Task: estimate the rev-vdW-DF2 result for a 2D form of ZrHfS₄ (space group C2/m, monoclinic) (thickness of 2 layers).
Answer: E_vac − E_CBM 5.48 eV

Q: What does DFT (LDA) give for a (100)-oriented surface of tetragonal HfO₂ (thickness t = 7.1 Å)?
A: The calculated minimum vertical band gap is 3.695 eV.
Experiment gives bulk HfO2 (monoclinic, P21/c) a smallest direct gap of 5.61 eV (powder, 300 K, diffuse reflectance).

Task: estimate the DFT-PBEsol result for a (100)-oriented surface of ZrHfSr₂O₆ (space group I4/m, tetragonal) (thickness t = 8.6 Å).
Answer: E_vac − E_CBM 2.24 eV

Task: estimate the PBEsol+D3(BJ) result for SnSi2N4 (space group P21/m).
Answer: mh* (harmonic average over directions) 1.175 m0

Q: What does DFT-r2SCAN give for the point defect Pb(Ag) in hexagonal Ag₂O (1 out of 18)?
A: The lattice parameter a is 3.199 Å, the c is 4.944 Å, the doped-site bond distance d_avg, averaged over the 3 nearest neighbours is 2.159 Å and the relative change in volume per atom is 2.641 %.

Task: estimate the PBE+D3 result for the neutral point defect v(Ga) (site 1 of 2) in 2H epsilon-GaSe ((0001) biaxial strain ε = -0.75%, 32-atom cell, Se-rich limit) (remark: doubtful: it includes the strain energy of another functional's geometry).
Answer: defect formation enthalpy ΔHf 1.52 eV

Task: estimate the r²SCAN+rVV10 result for a (10-10)-oriented surface of InNiTh (space group P-62m, hexagonal) (thickness t = 18.8 Å) (remark: doubtful: it includes the strain energy of another functional's geometry).
Answer: γ_surf 1.71 J m⁻²

Task: estimate the DFT-PBEsol result for a (10-10)-oriented surface of InN (thickness t = 9.3 Å).
Answer: E_vac − E_CBM 4.85 eV
Experimentally, InN (P63mc) has an electron affinity of 5.8 eV.